Calculated properties

## Ca2Pt3Ru (R-3m)
PBEsol results
ΔH_f: -0.6 eV atom⁻¹

## AgGaSe3Zn (Cm)
PET-MAD-S 1.6 (machine-learned potential) results
remark: without LO-TO splitting
highest-frequency Γ mode without LO–TO splitting: 258 cm⁻¹

## WZr4 (I4/m), at the lattice parameters of Ti4W
r2SCAN results
lowest optical phonon frequency at Γ (imaginary shown as negative): 131.7 cm⁻¹

## AlKO4Si (I-4), (110) biaxial strain, ε = +3.6%
PBEsol results
atomic volume: 16 Å³ per atom
lab value: unstrained AlKO4Si (P63): volume 14.35 Å³/atom (diffraction)